Calculated properties

At the r²SCAN level, SnMg$_2$SiN$_4$ in I$\bar{4}$2m, no. 121 (at 8 GPa) shows a cell parameter a of 4.448 Å, a c of 9.330 Å, a theoretical density of 4.524 g/cm³, a ⟨d$_{NN}$⟩ of 1.856 Å, a d$_{min}$(N–first shell) of 1.746 Å and a longest N–X distance (X = first-shell neighbor) of 1.746 Å. At the r²SCAN level, Sn$_5$SSe$_3$Te in R3m, no. 160 shows a cell parameter a of 4.262 Å, a c of 53.80 Å, a theoretical density of 5.828 g/cm³, a ⟨d$_{NN}$⟩ of 2.896 Å, a d$_{min}$(Se–first shell) of 2.880 Å and a longest Se–X distance (X = first-shell neighbor) of 3.206 Å. According to HSE06+D3, alpha-N in Pa-3 has a cell parameter a of 5.545 Å, a theoretical density of 1.091 g/cm³, a ⟨d$_{NN}$⟩ of 1.102 Å, a d$_{min}$(N–first shell) of 1.102 Å and a longest N–X distance (X = first-shell neighbor) of 1.102 Å. In the lab, it shows a = 5.661 Å (α-N) and a density of 1.026 g/cm³ (solid, solid at low temperature). At the r²SCAN level, Ti$_2$Na$_2$RbCsO$_6$ in Amm2, no. 38 shows a cell parameter a of 5.588 Å, a b lattice parameter of 5.950 Å, a c of 11.07 Å, a theoretical density of 4.115 g/cm³, a ⟨d$_{NN}$⟩ of 2.110 Å and a d$_{min}$(Cs–first shell) of 2.873 Å. According to PBEsol, the Li-Sn compound LiSn in P2/m, no. 10 has a cell parameter a of 5.093 Å, a b lattice parameter of 3.176 Å, a c of 7.665 Å, a theoretical density of 5.231 g/cm³, a ⟨d$_{NN}$⟩ of 2.961 Å and an angle between the a and c axes of the conventional cell of 105.2 °. In the lab, it shows a = 5.17, b = 3.18, c = 7.74 Å (X-ray diffraction, on the paper's own axes). At the r²SCAN level, ZrAuIn in P-6m2 (remark: doubtful: the cell's symmetry or starting geometry may have kept it from a lower structure) shows a cell parameter a of 4.696 Å, a c of 3.197 Å and an average distance from the In site to its 3 nearest neighbors of 2.711 Å. At the r2SCAN+rVV10 level, Ti$_2$S$_2$SeTe in P3m1, no. 156 shows a cell parameter a of 3.518 Å, a c of 12.21 Å, a theoretical density of 4.647 g/cm³ and a ⟨d$_{NN}$⟩ of 2.520 Å. According to r²SCAN, Sc2NS in P63/mmc has a cell parameter a of 3.361 Å, a c of 11.74 Å, a theoretical density of 3.934 g/cm³ and a ⟨d$_{NN}$⟩ of 2.359 Å. At the HSE06 level, the cadmium mercury sulfide CdHgS$_2$ in P$\bar{4}$m2, no. 115 (at 8 GPa) shows a cell parameter a of 4.040 Å, a c of 11.35 Å, a theoretical density of 6.763 g/cm³ and a ⟨d$_{NN}$⟩ of 2.466 Å. At the r²SCAN level, the Mg-Rh-Ag compound Mg$_6$RhAg in I4/mmm, no. 139 shows a cell parameter a of 4.592 Å, a c of 14.54 Å, a theoretical density of 3.862 g/cm³ and a ⟨d$_{NN}$⟩ of 2.828 Å. According to r²SCAN, CsLiI2 in P4/nmm (+3% uniaxial strain along [001]) has a cell parameter a of 5.609 Å, a c of 10.97 Å, a theoretical density of 3.788 g/cm³, a ⟨d$_{NN}$⟩ of 3.116 Å, a d$_{min}$(Li–first shell) of 2.753 Å and a longest Li–X distance (X = first-shell neighbor) of 2.963 Å. At the r²SCAN level, Zr$_2$P$_2$O in C2/m, no. 12 shows a cell parameter a of 11.56 Å, a b lattice parameter of 5.235 Å, a c of 7.109 Å, a theoretical density of 4.571 g/cm³, a ⟨d$_{NN}$⟩ of 2.280 Å and an angle between the a and c axes of the conventional cell of 118.4 °. At the PBEsol level, Cd$_2$Br$_3$Cl$_3$ in C2, no. 5 shows a cell parameter a of 12.03 Å, a b lattice parameter of 6.221 Å, a c of 9.172 Å, a theoretical density of 3.356 g/cm³, a ⟨d$_{NN}$⟩ of 2.473 Å and an angle between the a and c axes of the conventional cell of 124.6 °. According to r2SCAN+D3(BJ), Sn$_2$ZrS$_3$Se$_3$ in P3m1, no. 156 (+1% biaxial strain in the (0001) plane) has a cell parameter a of 3.782 Å, a c of 18.08 Å, a theoretical density of 4.906 g/cm³, a ⟨d$_{NN}$⟩ of 2.641 Å, a d$_{min}$(Se–first shell) of 2.694 Å and a longest Se–X distance (X = first-shell neighbor) of 2.699 Å. At the r²SCAN level, the indium gallium aluminum phosphide InGa$_3$Al$_2$P$_6$ in Pmm2, no. 25 shows a cell parameter a of 3.910 Å, a b lattice parameter of 11.75 Å, a c of 5.539 Å, a theoretical density of 3.679 g/cm³ and a ⟨d$_{NN}$⟩ of 2.378 Å. At the PBEsol level, the lutetium manganese nickel germanide Lu$_2$Mn$_3$NiGe$_4$ in C222, no. 21 shows a cell parameter a of 5.478 Å, a b lattice parameter of 10.33 Å, a c of 5.480 Å, a theoretical density of 9.252 g/cm³ and a ⟨d$_{NN}$⟩ of 2.480 Å. At the PBEsol level, the Mg-Zr compound MgZr$_3$ in Cmcm, no. 63 shows a cell parameter a of 6.493 Å, a b lattice parameter of 10.80 Å, a c of 5.034 Å, a theoretical density of 5.604 g/cm³ and a ⟨d$_{NN}$⟩ of 3.088 Å. According to r²SCAN, the Ti-Pt-Li compound Ti$_4$PtLi in P4/mmm, no. 123 (-0.8% biaxial strain in the (110) plane) has a cell parameter a of 3.053 Å, a c of 10.67 Å, a theoretical density of 6.572 g/cm³, a ⟨d$_{NN}$⟩ of 2.754 Å, a d$_{min}$(Ti–first shell) of 2.703 Å and a longest Ti–X distance (X = first-shell neighbor) of 3.379 Å. At the r²SCAN level, AlB$_4$N$_5$ in Imm2, no. 44 (at 12 GPa) shows a cell parameter a of 2.626 Å, a b lattice parameter of 13.26 Å, a c of 3.727 Å, a theoretical density of 3.588 g/cm³, a ⟨d$_{NN}$⟩ of 1.577 Å and a d$_{min}$(Al–first shell) of 1.768 Å. According to r²SCAN, the scandium indium nitride Sc$_3$InN$_4$ in Pmmm, no. 47 (-1.2% biaxial strain in the (010) plane) has a cell parameter a of 3.186 Å, a b lattice parameter of 4.596 Å, a c of 6.340 Å, a theoretical density of 5.468 g/cm³, a ⟨d$_{NN}$⟩ of 2.235 Å and a d$_{min}$(Sc–first shell) of 2.204 Å. According to r²SCAN, InGa3As2Sb2 in Amm2 has a cell parameter a of 4.261 Å, a b lattice parameter of 8.486 Å, a c of 12.06 Å, a theoretical density of 5.464 g/cm³, a ⟨d$_{NN}$⟩ of 2.556 Å and an average distance d$_{avg}$ from Sb to the 4 nearest atoms of 2.667 Å. At the r²SCAN level, Zn$_6$SSe$_2$Te$_3$ in Pm, no. 6 shows a cell parameter a of 7.150 Å, a b lattice parameter of 4.144 Å, a c of 10.11 Å, a theoretical density of 5.353 g/cm³, a ⟨d$_{NN}$⟩ of 2.465 Å and an angle between the a and c axes of the conventional cell of 90.31 °. At the PBEsol level, the barium gold germanide Ba$_2$Au$_3$Ge in Pmm2, no. 25 shows a cell parameter a of 4.330 Å, a b lattice parameter of 4.663 Å, a c of 8.011 Å, a theoretical density of 9.633 g/cm³ and a ⟨d$_{NN}$⟩ of 2.874 Å. According to r²SCAN, CsClF$_2$ in R$\bar{3}$m, no. 166 has a cell parameter a of 5.018 Å, a c of 16.27 Å, a theoretical density of 2.896 g/cm³ and a ⟨d$_{NN}$⟩ of 2.155 Å. At the HSE06 level, ZnCN$_2$ in I$\bar{4}$2d, no. 122 (at 4 GPa) shows a cell parameter a of 8.583 Å, a c of 5.460 Å, a theoretical density of 3.481 g/cm³, a ⟨d$_{NN}$⟩ of 1.402 Å, a d$_{min}$(Zn–first shell) of 1.960 Å and a longest Zn–X distance (X = first-shell neighbor) of 2.015 Å. Experiment gives ZnCN2 (I-42d) at ambient pressure a = 8.805, c = 5.433 Å (293 K, diffraction). According to r²SCAN, Hg$_2$CdSe$_2$Te in Cmc2$_1$, no. 36 has a cell parameter a of 13.34 Å, a b lattice parameter of 7.709 Å, a c of 7.303 Å, a theoretical density of 7.067 g/cm³ and a ⟨d$_{NN}$⟩ of 2.693 Å. According to r²SCAN, the aluminum selenide Al$_2$Se$_5$ in I4/m, no. 87 (+0.5% biaxial strain in the (001) plane) has a cell parameter a of 7.466 Å, a c of 6.393 Å, a theoretical density of 4.183 g/cm³, a ⟨d$_{NN}$⟩ of 2.453 Å, a d$_{min}$(Al–first shell) of 2.416 Å and a longest Al–X distance (X = first-shell neighbor) of 2.416 Å. According to HSE06, the hafnium zirconium titanium oxide Hf$_2$ZrTiO$_8$ in Cmm2, no. 35 has a cell parameter a of 6.743 Å, a b lattice parameter of 6.766 Å, a c of 6.329 Å, a theoretical density of 7.177 g/cm³ and a ⟨d$_{NN}$⟩ of 2.016 Å. At the r²SCAN level, wurtzite CdS in P63mc (at 6 GPa) shows a cell parameter a of 4.053 Å, a c of 6.600 Å, a theoretical density of 5.111 g/cm³, a ⟨d$_{NN}$⟩ of 2.478 Å, a d$_{min}$(Cd–first shell) of 2.478 Å and a longest Cd–X distance (X = first-shell neighbor) of 2.482 Å. When CdS (P63mc) at ambient pressure is measured, the density is 4.82 g/cm³ (300 K). When CdS (wurtzite, P63mc) at ambient pressure is measured, a = 4.135, c = 6.749 Å (from (10-10) surface unit mesh, LEED intensity analysis). At the r²SCAN level, AlGaAsSb in P3m1, no. 156 (at 6 GPa) shows a cell parameter a of 4.053 Å, a c of 6.706 Å, a theoretical density of 5.107 g/cm³, a ⟨d$_{NN}$⟩ of 2.450 Å, a d$_{min}$(Al–first shell) of 2.445 Å and a longest Al–X distance (X = first-shell neighbor) of 2.608 Å. According to r²SCAN, SrHfO3 in Cmcm has a cell parameter a of 8.130 Å, a b lattice parameter of 8.225 Å, a c of 8.183 Å, a theoretical density of 7.626 g/cm³, a ⟨d$_{NN}$⟩ of 2.183 Å and a d$_{min}$(Hf–first shell) of 2.077 Å. When SrHfO3 (orthorhombic perovskite, Pnma) is measured, the density is 7.6 g/cm³. At the r²SCAN level, PbSe2 in I4/mcm (+1.5% biaxial strain in the (001) plane) shows a cell parameter a of 6.574 Å, a c of 7.702 Å, a theoretical density of 7.288 g/cm³, a ⟨d$_{NN}$⟩ of 2.662 Å, a d$_{min}$(Pb–first shell) of 3.224 Å and a longest Pb–X distance (X = first-shell neighbor) of 3.224 Å. In the lab, unstrained PbSe2 (I4/mcm) shows a = 6.427, c = 7.703 Å (powder X-ray diffraction).